How well do first-principles methods describe Gd3InN (Pm-3m)?

Volume. Calculations give 23.37 Å³/atom with PET-OMat-S (machine-learned potential), 23.19 Å³/atom with r2SCAN meta-GGA, 23.32 Å³/atom with DFT (PBE) and 22.89 Å³/atom with r2SCAN+rVV10. Experiment gives 23.00 Å³/atom (diffraction).

Lattice constant a. Calculations give 4.885 Å with DFT (PBE). Measurements give 4.863 Å (diffraction).